First-principles data

With r2SCAN meta-GGA, we obtain for K3ZrIr2O9 (No. 194) an average on-site force constant of K of 43 N/m, an average on-site force constant of Zr of 221 N/m, an average on-site force constant of Ir of 679 N/m and an average on-site force constant of O of 188 N/m.

With HSE06 + SOC, we obtain for electrons as charge carriers in Ba2SrAl2As4 (No. 12) a S (600 K, doping 1e+18 cm⁻³) of -492 μV/K, a S (600 K, doping 1e+19 cm⁻³) of -299 μV/K and a S (600 K, doping 1e+20 cm⁻³) of -132 μV/K.

Calculations on YVF6 (Fm-3m) with r2SCAN+U (remark: has imaginary modes; without LO-TO splitting) yield a highest-frequency Γ mode without LO–TO splitting of 638 1/cm.

With r2SCAN meta-GGA, we obtain for Ca2AgRuO6 (No. 146) (at 300 K) a lattice thermal conductivity κ_L of 3.6 W/(m·K), a phonon thermal conductivity of the isotopically pure crystal of 3.6 W/(m·K), a lattice thermal conductivity including grain-boundary scattering (100 nm grains) of 2.7 W/(m·K), a lattice thermal diffusivity α_L of 1.3 mm²/s, a C_V per unit volume of 2.69 MJ/(m³ K) and an anharmonic linewidth/frequency (heat-capacity-weighted, %) of 3.2.

Calculations on potassium tetraselenoantimonate (K3SbSe4) (No. 161) with r2SCAN+rVV10 yield a root-mean-square displacement of potassium along the c axis at 298 K of 0.217 Å, a root-mean-square displacement of potassium perpendicular to the c axis at 298 K of 0.196 Å, a root-mean-square displacement of antimony along the c axis at 298 K of 0.134 Å, a root-mean-square displacement of antimony perpendicular to the c axis at 298 K of 0.136 Å, a root-mean-square displacement of selenium along the c axis at 298 K of 0.162 Å and a root-mean-square displacement of selenium perpendicular to the c axis at 298 K of 0.163 Å.

With r2SCAN meta-GGA, we obtain for ZrTi2O6 (No. 8) a percentage change in lattice constant a for a volume change of 1% of 0.28, a percent change in lattice parameter b per 1% change in volume of 0.30 and a relative change in cell parameter c (%) for a relative volume change of 1% of 0.32.

With HSE06 + SOC, we obtain for electrons as charge carriers in half-Heusler LuNiBi a S (900 K, doping 1e+18 cm⁻³) of -28 μV/K, a S (900 K, doping 1e+19 cm⁻³) of -44 μV/K, a S (900 K, doping 1e+20 cm⁻³) of -156 μV/K and a S (900 K, doping 1e+21 cm⁻³) of -118 μV/K.

With r2SCAN+U and HSE06, we obtain for CaMn2O6 (No. 12) an ε_∞ of 7.40, an ionic part of the relative permittivity of 7.52, a refractive index of 2.72, a birefringence Δn of 1.701, a normal-incidence reflectivity from ε_∞ of 0.214 and an electronic dipole polarizability of 17.2 Å³ per formula unit.

With r2SCAN and r2SCAN+rVV10, we obtain for SnP2Se6 (No. 146) (remark: signs depend on the cell's orientation) a bare electronic contribution to r33 of 3.98 pm/V, a bare electronic contribution to r22 of -2.37 pm/V, a bare electronic contribution to r11 of -0.29 pm/V, a bare electronic contribution to r51 of -0.14 pm/V, a bare electronic contribution to r41 of 0.00 pm/V and a bare electronic contribution to r13 of -0.09 pm/V.

With r2SCAN + SOC, we obtain for Mg3In2Se6 (No. 146) an intrinsic electron or hole concentration at 900 K of 4.9e+15 cm^-3.

Calculations on Cd2OTe (I-42d) (at 300 K) with r2SCAN meta-GGA yield a lattice thermal conductivity κ_L of 2.4 W/(m·K), a phonon thermal conductivity of the isotopically pure crystal of 2.4 W/(m·K), a lattice thermal conductivity including grain-boundary scattering (100 nm grains) of 1.5 W/(m·K), a lattice thermal diffusivity α_L of 1.5 mm²/s, a C_V per unit volume of 1.61 MJ/(m³ K) and an anharmonic linewidth/frequency (heat-capacity-weighted, %) of 2.1.

With r2SCAN meta-GGA, we obtain for BaMnAsF (No. 129) a root-mean-square displacement of fluorine along the c axis at 298 K of 0.114 Å and a root-mean-square displacement of fluorine perpendicular to the c axis at 298 K of 0.107 Å.

With r2SCAN meta-GGA, we obtain for La2CuPdO6 (No. 148) (remark: has imaginary modes; without LO-TO splitting) a highest-frequency Γ mode without LO–TO splitting of 574 1/cm.

Calculations on SrPdPt2O6 (No. 65) (at 600 K) with r2SCAN meta-GGA yield a frequency below which phonons contribute 50% of κ_L in 100 nm grains of 106 1/cm and a frequency below which phonons contribute 90% of κ_L in 100 nm grains of 375 1/cm.

With r2SCAN meta-GGA, we obtain for Cu2ZnO4 (No. 227) a magnetization of 0.66 T.

With r2SCAN+U, we obtain for LiCrW2O8 (C2/c) (at 600 K) a lattice thermal conductivity κ_L of 2.8 W/(m·K), a phonon thermal conductivity of the isotopically pure crystal of 2.8 W/(m·K), a lattice thermal conductivity including grain-boundary scattering (100 nm grains) of 2.4 W/(m·K), a lattice thermal diffusivity α_L of 0.80 mm²/s, a C_V per unit volume of 3.51 MJ/(m³ K) and an anharmonic linewidth/frequency (heat-capacity-weighted, %) of 5.9.

Calculations on KEu2I5 (No. 14) with r2SCAN+rVV10 yield a mass-specific isochoric heat capacity at 298 K of 0.202 J/g·K.

With r2SCAN+rVV10, we obtain for CsPrS2 (No. 166) (at 300 K) a lattice thermal conductivity along the a axis of 3.7 W/(m·K), a lattice thermal conductivity along the b axis of 3.7 W/(m·K) and a κ_L along c of 2.6 W/(m·K).

Calculations on HfNbO4 (No. 109) with r2SCAN meta-GGA yield a magnetization M of 0.00 Bohr magnetons per atom.

With r2SCAN meta-GGA, we obtain for beryllium telluride (BeTe) (No. 216) (remark: without LO-TO splitting) a highest-frequency Γ mode without LO–TO splitting of 455 1/cm. In the lab, BeTe (F-43m) shows a highest zone-centre phonon of 461 cm⁻¹ (film, Raman scattering).

With PBEsol + SOC, we obtain for ZrAgSn2 (No. 129) a plasma energy ħω_p of 3.9 eV, an rms Fermi velocity of 0.49 ×10⁶ m/s, a N_↑(E_F) + N_↓(E_F) of 0.50 per eV per atom, an electron–phonon coupling constant λ of 0.39, a transport EPC parameter of 0.39 and a phonon energy at which the cumulative transport electron-phonon coupling reaches half its total of 16 meV.

Calculations on Ho2Mo2C3 (No. 12) with r2SCAN meta-GGA yield a maximum phonon energy of 93 meV.

Calculations on ordered Mg2.5Zn0.5N2 (No. 59) (at 600 K) with r2SCAN meta-GGA yield an ω at 50% κ_ph accumulation of 80 1/cm and an ω at 90% κ_ph accumulation of 331 1/cm.

With r2SCAN + SOC, we obtain for Bi2Ge3Te6 (R-3m) (remark: The undoped crystal's own electrons and holes change the coefficient by 10 μV/K or more up to 10¹⁸ per cm³ at 300 K, up to 10²⁰ at 600 K and up to 10²⁰ at 900 K, and the second set's often at heavier doping and lower temperature too. Those values hang on the gap, and on giving electrons and holes the same relaxation time. r2SCAN usually makes a gap too narrow. HSE06 gives these bands a gap of 0.18 eV) a σ_a/τ (undoped, 300 K) of 0.38 ×10¹⁸ per Ω m s, a σ_a/τ (undoped, 600 K) of 2.7 ×10¹⁸ per Ω m s and a σ_a/τ (undoped, 900 K) of 6.1 ×10¹⁸ per Ω m s.